| crystal | symmetry | case | theory | cell volume per atom [Å³/atom] | lab value |
|---|---|---|---|---|---|
| Sc3TiN4 | Pm-3m | - | PET-MAD-S 1.6 (machine-learned potential) | 10.8 | - |
| wurtzite AlN | P63mc | - | BLYP | 11.0 | volume = 10.43 Å³/atom (diffraction) |
| GeS | P63mc | - | rev-vdW-DF2 | 25.2 | GeS (Pnma): volume = 20.48 Å³/atom (diffraction) |
| TaVO5 | I4mm | at 4 gigapascals | rev-vdW-DF2 | 16.5 | TaVO5 (Pnma) at ambient pressure: volume = 16.19 Å³/atom (diffraction) |
| Pt3NiGeSi3 | Pm | -1% uniaxial strain parallel to [100] | DFT-PBEsol | 14.4 | - |
| InSb | Immm | -1% equibiaxial strain in (100) | PET-OMAD-S (machine-learned potential) | 26.3 | unstrained InSb (F-43m): volume = 33.98 Å³/atom (diffraction) |
| B4 ZnO | - | - | PBE+D3(BJ) | 12.2 | volume = 11.90 Å³/atom (293 K, diffraction) |
| PdFe | Pm-3m | at 7.5 gigapascals | SCAN | 13.3 | - |